Formula; Space group; Theory; Result; experiment
orthorhombic CaTlI₃; Cmcm, No. 63; r2SCAN+rVV10; V/N 38.9 A^3/atom; -
orthorhombic Ca₂SrGe₄; Immm, No. 71; DFT-r2SCAN; worst-axis ρ0λ 47.3 ×10⁻¹⁶ Ω m²; -
tetragonal Cu₂YbCa₂O₄Br₂; I4/mmm, No. 139; r2SCAN+U+rVV10; "calcium 3d density of states at the Fermi energy per eV per calcium atom 0.012; ytterbium 5d density of states at the Fermi energy per eV per ytterbium atom 0.005; ytterbium 4f density of states at the Fermi energy per eV per ytterbium atom 4.89; copper 3d density of states at the Fermi energy per eV per copper atom 0.21; oxygen 2p density of states at the Fermi energy per eV per oxygen atom 0.10; bromine 4p density of states at the Fermi energy per eV per bromine atom 0.004"; -
cubic MoWV₄; F-43m, No. 216; DFT-r2SCAN; "vanadium 3d density of states at the Fermi energy per eV per vanadium atom 0.47; tungsten 5d density of states at the Fermi energy per eV per tungsten atom 0.40; molybdenum 4d density of states at the Fermi energy per eV per molybdenum atom 0.44"; -
triclinic C₁₄H₁₅BrN₂O; P-1, No. 2; r2SCAN+rVV10; electron effective mass 5.40 m_0; -
cubic NbTiBa₂O₆; Fm-3m, No. 225; r2SCAN+U; "Drude plasma energy ħΩ_p 3.32 eV; RMS Fermi velocity 4.87 ×10⁵ m/s; ρ0 × λ 22.1 ×10⁻¹⁶ Ω m²; current spin polarization 44 %"; -
rhombohedral In₄CuPt₂; R-3m, No. 166; DFT-r2SCAN; "reflectivity at 450 nm 52 %; reflectivity at 550 nm 66 %; reflectivity at 633 nm 70 %; reflectivity at 650 nm 71 %"; -
WS2; P-6m2; r2SCAN+rVV10; "n-type DOS effective mass 2.3 m_0; Nc at room temperature 8.9e+19 cm⁻³; energy offset of the second conduction band from the first 0.79 eV; effective mass of a hole (m*h) 0.88 m_0; m*_DOS,h 0.91 m_0; effective valence band density of states (300 K) 2.2e+19 cm⁻³"; WS2 (single layer, P63/mmc): hole mass = 0.39 m_e (monolayer, film, 300 K, parabolic fit of ARPES bands)
orthorhombic Pt₃Ru₃V₂; Pmmm, No. 47; DFT-r2SCAN; "real relative permittivity (n² − k²) at 633 nm -5.2; ε″(633 nm) 51"; -
orthorhombic Ta₂EuRaO₇; Immm, No. 71; DFT-r2SCAN; net spin moment 0.00 Bohr magnetons per atom; -
orthorhombic Au₂MgCa₃; Immm, No. 71; DFT-r2SCAN; "L* value 86; CIELAB a* (+ red, − green) 0.00; CIE b* -1; metric chroma C*ab 1"; -
rhombohedral Cu₃CeCs₂F₁₂; R-3m, No. 166; r2SCAN shifted to the HSE06 gap; "photon energy hν at the 1 per micron onset of direct absorption 3.43 eV; theoretical blueshift of the absorption onset from the bandgap 0.18 eV; photon energy hν at the 10 per micron onset of direct absorption 3.50 eV; direct optical absorption coefficient α at λ = 589 nm 0.00 per μm; photovoltaic efficiency limit of a 0.5 μm film from direct optical transitions 1.6 %"; -
tetragonal AuCeAsO; P4/nmm, No. 129; DFT-r2SCAN; "Ce–O nearest-neighbor distance 2.36 Å; Au–As nearest-neighbor distance 2.68 Å"; -
orthorhombic Cu₂RhSr; Pmmn, No. 59; DFT-r2SCAN; "reflectivity at 450 nm 52 %; reflectivity at 550 nm 54 %; reflectivity at 633 nm 51 %; reflectivity at 650 nm 51 %"; -
Rb2YBiTe4; P2/m; DFT-HSE06; theoretical energy gap 2.19 eV; -
monoclinic AuCoTh₂; P2₁/m, No. 11; DFT-r2SCAN; "L* value 82; CIELAB a* (+ red, − green) 0.00; CIE b* 1; metric chroma C*ab 1"; -
SrCu2Ga2Al; Cmcm; DFT-r2SCAN; worst-axis ρ0λ 45.2 ×10⁻¹⁶ Ω m²; -
Au2GaTa2Se4; P3m1; r2SCAN+rVV10; density of states at the Fermi level 0.42 per eV per atom; -
CaMgInGa; F-43m; DFT-r2SCAN; "number of 4p electrons per gallium atom in filled states 2.6; EF-referenced center of mass of the occupied Ga 4p partial DOS -2.32 eV"; -
hexagonal Mg₆Y₂La; P6/mmm, No. 191; DFT-r2SCAN; net spin moment 0.00 Bohr magnetons per atom; -
orthorhombic GaScMgS₄; Imma, No. 74; r2SCAN shifted to the HSE06 gap; "zero-frequency electronic refractive index 2.47; high-frequency dielectric constant ε∞ 6.09; real refractive index (589 nm) 2.61; long-wavelength birefringence 0.018; birefringence value (Δn) at λ = 589 nm 0.082; photon energy hν at the 1 per micron onset of direct absorption 1.59 eV"; -
hexagonal MgBaGe; P6₃/mmc, No. 194; DFT-r2SCAN; "Mg–Ge nearest-neighbor distance 2.73 Å; Ba–Mg nearest-neighbor distance 3.63 Å"; -
orthorhombic In₅Y; Cmmm, No. 65; DFT-r2SCAN; "bare conduction-electron plasma energy Ep 5.87 eV; minimum unscreened ħω_p over polarizations 5.46 eV; lowest-energy plasmon 11.71 eV; −ε1/ε2 at 633 nm 0.82; solar absorptance at zero transmittance 22 %; T_lum (film thickness 10 nm) 13 %"; -
MnCoRuZn; F-43m; DFT-r2SCAN; net spin moment 0.00 Bohr magnetons per atom; -